DFT results

La2BiO3Br3 (space group P21/m) was studied in r²SCAN+D4, where its computed least direct gap equals 4.19 eV.
SrTl (space group No. 221) was studied in LDA, where its formation energy equals -0.53 eV/atom.
Within r²SCAN+rVV10, RbNbBr3Cl3 (space group No. 146) is found to have a formation energy of -1.54 eV/atom.
ScSbO4 (space group No. 65) was studied in HSE06, where its volume equals 11.8 Å³/atom.
Within r²SCAN+rVV10, LuAgCdSe3 (space group No. 44) (remark: without LO-TO splitting) is found to have a highest zone-center phonon frequency of 183 cm-1.
Pb2In2IBr5 (space group P1) was studied in r²SCAN, averaged at 300 K, where its mean hole mass equals 0.907 mₑ.
Within r²SCAN, BaPdF6 (space group No. 148) is found to have a volume of 14.1 Å³/atom.
Na3CrF6 (space group No. 225) was studied in r²SCAN+U, where its volume equals 13.1 Å³/atom. As measured, Na3CrF6 (P21/c) has a volume of 12.39 Å³/atom (diffraction).
Within HSE06, La3YO4F4 (space group No. 215) is found to have a computed least direct gap of 5.93 eV.
Mg2NbN3 (space group No. 12) was studied in r²SCAN, where its density equals 4.88 g/cm³, its energy above competing phases equals 18 meV/atom and its cohesive energy equals 5.26 eV/atom.
Within r²SCAN+rVV10, calibrated, Rb3SbCl6 (space group Fm-3m) is found to have an isomer shift of ¹²¹Sb of -11.09 mm/s.
Within r²SCAN, from the optical spectrum, PdAl (space group P213) is found to have a plasma energy of the free electrons of 4.24 eV.
Within r²SCAN, ThPt2 (space group No. 139) is found to have a ratio of the second-greatest to the greatest of the three principal plasma energies of 1.
Sr2YSbO6 (space group Fm-3m) was studied in r²SCAN, of the electrons alone, at long wavelengths, where its birefringence equals 0.000 and its refractive index equals 1.920.
BiSbSeS2 (space group No. 160) was studied in r²SCAN+rVV10, where its static dielectric constant equals 107.5.
Sr2IrH6 (space group Fm-3m) was studied in r²SCAN, where its formation energy equals -0.68 eV/atom.
Within r²SCAN+rVV10, NaLi(N3)2 (space group No. 12) is found to have a volume of 12.0 Å³/atom.
Ca5Ge5H2Br14 (space group P3m1) was studied in r²SCAN, where its density-of-states mass of the electrons equals 0.13 mₑ, its electron mass in the lightest direction equals 0.05 mₑ, its electrons' distance to the next band at their edge equals 0.05 eV, its density-of-states mass of the holes equals 0.79 mₑ, its hole mass in the lightest direction equals 0.44 mₑ and its holes' distance to the next band at their edge equals 0.00 eV.
Within scattering in proportion to the density of states in r²SCAN with spin-orbit coupling, InGeTe (space group No. 164) (temperature: 600) is found to have a Seebeck coefficient without doping at 600 K, with scattering in proportion to the density of states of -123 μV/K.
Within r²SCAN, RbNbB2O6 (space group No. 31) is found to have a computed band gap of 3.82 eV.
Within PBEsol, quasi-harmonic to first order, La3Y (space group No. 221) is found to have a mean linear thermal expansion at 300 K by PBEsol of 7.2 10⁻⁶/K, a mean linear thermal expansion from 300 to 1000 K by PBEsol of 7.9 10⁻⁶/K, a mean Grüneisen parameter at 300 K by PBEsol of 0.52 and a thermal pressure coefficient at 300 K by PBEsol of 0.66 MPa/K.
CsHgCl (space group P4/nmm) was studied in HSE06, where its net magnetic moment equals 0.00 μB/atom.
beta-Li3PO4 was studied in r²SCAN, where its computed least direct gap equals 6.94 eV. In the lab, Li3PO4 (Pnma) shows an optical gap of 8.37 eV (single crystal, 78 K, optical absorption edge at K = 100 cm-1).
Within r²SCAN+rVV10, ThBi (space group No. 221) is found to have a net magnetic moment of 0.36 μB/atom.